orthorhombic CN (space group Pnnm, orthorhombic) (ε_[010] = +1%, uniaxial) was studied in MACE-MPA-0+D3(BJ) (machine-learned potential) (remark: without LO-TO splitting), where its maximum zone-center phonon frequency (no LO-TO splitting) equals 1174 cm^-1. In the lab, unstrained CN (Pbca) shows a highest zone-centre phonon of 2340 cm⁻¹ (20 K, Raman spectroscopy).
tetragonal CsCaTlF4 (cesium calcium thallium fluoride) (space group I4mm, tetragonal) was studied in hybrid DFT (HSE06) (remark: without LO-TO splitting), where its maximum zone-center phonon frequency (no LO-TO splitting) equals 388 cm^-1.
Within DFT-PBEsol, monoclinic yttria (ε_[100] = +0.75%, uniaxial) (remark: without LO-TO splitting) is found to have a maximum zone-center phonon frequency (no LO-TO splitting) of 601 cm^-1. In the lab, unstrained Y2O3 (Ia-3) shows a highest zone-centre phonon of 592 cm⁻¹ (powder, Raman).
triclinic Zn4Sn3GeN8 (space group P1, triclinic) (at 5 GPa) was studied in hybrid DFT (HSE06) (remark: without LO-TO splitting), where its maximum zone-center phonon frequency (no LO-TO splitting) equals 754 cm^-1.
Within DFT (r2SCAN), cubic BaIn2O4 (barium indium oxide) (space group Fd-3m, cubic) (at 4.5 GPa) (remark: without LO-TO splitting) is found to have a maximum zone-center phonon frequency (no LO-TO splitting) of 622 cm^-1.
tetragonal Mg2ZrPt4Ge (magnesium zirconium platinum germanide) (space group P4/mmm, tetragonal) was studied in SevenNet-0 (machine-learned potential) (remark: without LO-TO splitting), where its maximum zone-center phonon frequency (no LO-TO splitting) equals 276 cm^-1.
Within SevenNet-l3i5 (machine-learned potential), GaSbO4 (space group C2/m) (remark: without LO-TO splitting) is found to have a maximum zone-center phonon frequency (no LO-TO splitting) of 875 cm^-1.
Within DFT (r2SCAN), trigonal MgCu2S2 (magnesium copper sulfide) (space group P-3m1, trigonal) (remark: without LO-TO splitting) is found to have a maximum zone-center phonon frequency (no LO-TO splitting) of 316 cm^-1.